We ran LDA on CoScTeSe (P3m1) and found that its theoretical E_gap is 0.00 eV.
We ran HSE06@PBE on anhydrous lithium hydroxide (P4/nmm) and found that its theoretical E_gap is 6.18 eV.
When a NaCl-type thallous iodide(110) slab (12.6 Å thick) is calculated with PBE0@PBE, the theoretical E_gap is 3.48 eV. As measured, bulk TlI (Cmcm) has a band gap of 2.8 eV.
When wolframite-type zinc tungsten oxide is calculated with HSE06, the theoretical E_gap is 4.27 eV.
When the (001) surface of orthorhombic MnP (Pnma) (5.9 Å film) is calculated with LDA, the theoretical E_gap is 0.00 eV. Measurements on bulk MnP (Pnma) find a band gap of 0 eV (a metal, no gap).
When a (100)-oriented surface of YScAlN₃ (yttrium scandium aluminum nitride) (C2/m) (14.4 Å thick) is calculated with LDA, the theoretical E_gap is 0.92 eV.
We ran HSE06@PBE on the (11-20) surface of In3P2As (P3m1) (8.3 Å film) and found that its theoretical E_gap is 1.82 eV.
When a (101̄0)-oriented surface of moncheite (platinum ditelluride) (3.5 Å thick) is calculated with PBE+D3(BJ)-ATM, the theoretical E_gap is 0.46 eV. Experiment gives PtTe2 (layered 1T, P-3m1) a band gap of 0.5 eV (monolayer, scanning tunneling spectroscopy).
When a film with its surfaces parallel to the (110) planes of aluminium nitride (ca. 11 Å thick) is calculated with HSE06@PBE, the theoretical E_gap is 3.86 eV.
We ran AM05 on LaLi₃CS (P3m1) and found that its theoretical E_gap is 1.60 eV.
When HfZrTi₂O₈ (hafnium zirconium titanium oxide) (C2) is calculated with PBEsol, the theoretical E_gap is 2.49 eV.
When TiZrCaPbO₆ (I4̄) is calculated with PBE0, the theoretical E_gap is 4.62 eV.
We ran HSEsol on hafnium(IV) chloride (P2/c) and found that its theoretical E_gap is 5.10 eV.
When a tetragonal zirconium oxide(100) slab (10.9 Å thick) is calculated with HSE03 (remark: doubtful: the cells may differ in a second way, such as a distortion that only some of them made, so their differences needn't come from the stated change), the theoretical E_gap is 4.86 eV. When bulk ZrO2 (tetragonal, P42/nmc) is measured, the band gap is 5.8 eV.
We ran PBE on Pd₂TiTe₄Se₂ (P3m1) and found that its theoretical E_gap is 0.00 eV.
We ran HSE06 on a rock salt barium monosulfide(110) slab (11.2 Å thick) and found that its theoretical E_gap is 2.51 eV. Experimentally, bulk BaS (rock salt, Fm-3m) has a band gap of 3.8 eV.
When W₂SeS₃ (Cm) is calculated with GFN1-xTB (tight binding), the theoretical E_gap is 1.60 eV.
When In2AlAs2Sb (P3m1) is calculated with PBE, the theoretical E_gap is 0.00 eV.
We ran GW (G₀W₀@PBE) on PbCsICl₂ (P4/mmm) and found that its theoretical E_gap is 2.64 eV.
We ran LDA on a (010)-oriented surface of TiVO₄ (titanium vanadium oxide) (Cmmm) (12.9 Å thick) and found that its theoretical E_gap is 0.00 eV.
We ran BLYP on a (100)-oriented surface of Ru₅Si₃ (ruthenium silicide) (Pbam) (13.0 Å thick) and found that its theoretical E_gap is 0.00 eV.
We ran optB88-vdW on Pt₂S₂SeTe (P3m1) and found that its theoretical E_gap is 0.00 eV.
We ran PBE0@PBE on SnGeO₄ (I4₁md) and found that its theoretical E_gap is 3.57 eV.
We ran PBE on ferroelectric LiTaO3 (R3c) and found that its theoretical E_gap is 3.81 eV. Experimentally, it has a band gap of 4.7 eV.
When PbSn₃O₈ (lead tin oxide) (Cmmm) is calculated with PBE+D3, the theoretical E_gap is 0.00 eV.
When an α-zinc(II) chloride(110) slab (7.8 Å thick) is calculated with HSE06@PBE, the theoretical E_gap is 5.36 eV.
We ran HSE06 on alpha-tin(II) selenide and found that its theoretical E_gap is 0.99 eV. Experiment gives it a band gap of 0.9 eV (approximate).
When IrNiGe2 (Pmn21) is calculated with PW91, the theoretical E_gap is 0.00 eV.
We ran rev-vdW-DF2 on a sheet of WMoTe4 (Pmmn) (1 layer) and found that its theoretical E_gap is 1.11 eV.
When MgHg₄Te₅ (magnesium mercury telluride) (I4̄m2) is calculated with r²SCAN+rVV10 (remark: doubtful: the gap is so narrow that the bands may be crossed or inverted), the theoretical E_gap is 0.10 eV.
We ran r²SCAN on a sheet of BN (P-6m2) (2 layers) and found that its theoretical E_gap is 5.06 eV. When BN (P-6m2) is measured, the optical gap is 5.83 eV (film, 1 layer, UV-vis absorption).
We ran LDA on a (112̄0)-oriented surface of AuInTe₂ (gold indium telluride) (P3m1) (6.8 Å thick) and found that its theoretical E_gap is 0.66 eV.